Calculated properties

At the LDA level, ferroelectric LiTaO3 in R3c (+1.6% biaxial strain in the (10-10) plane) shows a mean electronic relative permittivity of 5.055 and a long-wavelength refractive index (mean over directions) of 2.248. In experiments on unstrained LiTaO3 (R3c), the electronic permittivity is 4.75 (single crystal, at 500 nm, along c, square of index near 500 nm, not long-wavelength limit) and the refractive index is 2.176 (single crystal, n0).

At the PBEsol level, InNbF6 in Fm-3m shows an elastic constant C44 of 0.51 GPa and a Poisson's ratio (Hill average) of 0.401.

At the PBEsol level, MgLu2SiO6 in I4/m shows a lowest optical phonon at the zone centre (negative if imaginary) of -200.8 cm⁻¹, a mean electronic relative permittivity of 4.342, a long-wavelength refractive index (mean over directions) of 2.084 and a birefringence (extraordinary less ordinary index) of 0.107.

At the r2SCAN level, NaInTe2 in I-42d shows a mean electron mass of 0.24 electron masses.

According to r2SCAN+D3(BJ)-ATM, YGaV2O8 in I-4 (at the lattice parameters of YScV2O8) (remark: without LO-TO splitting) has a top optical phonon of 818 cm⁻¹.

According to HSE06, β-HfMo2O8 in C2/c has a volume of 13.0 Å³ per atom.

According to PET-OMat-S (machine-learned potential), ordered Rb0.5K0.5ZnAs in P-3m1 has a shear modulus (Hill average) of 22.49 GPa, a Young's modulus (Hill average) of 53.83 GPa, an elastic constant C11 of 91.69 GPa, an elastic constant C12 of 19.47 GPa, an elastic constant C13 of 6.97 GPa and an elastic constant C33 of 40.70 GPa.

According to HSE06, HfTaSi2 in P4/mmm (remark: doubtful: it includes the strain energy of another functional's geometry) has an energy of formation of -0.25 eV per atom.

According to optB86b-vdW, Ba2SrLa3Ca6 in I4mm has a density of states within about 0.4 eV of the Fermi level of 1.585 states/eV per atom.

According to r2SCAN, SrCuP in P-6m2 has a lattice constant a of 4.075 Å, a lattice constant c of 4.337 Å, a density of 4.848 g/cm³ and a mean distance to the nearest neighbour of 2.635 Å.

At the LDA level, CaLa2Pd3 in P4/mmm shows a density of states within about 0.4 eV of the Fermi level of 0.632 states/eV per atom.

According to r2SCAN, ordered Mo0.25W0.75O3 in P1 has a hole mass (harmonic mean over directions) of 3.097 m_e, a shear modulus (Hill average) of 44.83 GPa, a Young's modulus (Hill average) of 100.7 GPa, a highest zone-centre vibration of the computed cell of 1062 cm⁻¹, an energy of mixing from WO3 and MoO3 in the P21/c structure of 2.056 meV/atom and a Poisson's ratio (Hill average) of 0.123.

According to LDA, ordered Sr0.5Ca0.5S in R-3m has a volume of 23.7 Å³ per atom.

At the r2SCANh level, ordered Sc0.5In0.25Al0.25N in C2/m shows a calculated band gap of 2.73 eV.

At the SCAN level, 2H-MoTe2 (shear strain of +4.5% between the [1-100] and [0001] directions) shows a calculated smallest direct gap of 1.089 eV. Experimentally, unstrained MoTe2 (P63/mmc) has a smallest direct gap of 1.03 eV (room-temperature photoluminescence).

According to r2SCAN, Sc2In2YN5 in C2/m has an energy of formation of -1.21 eV per atom.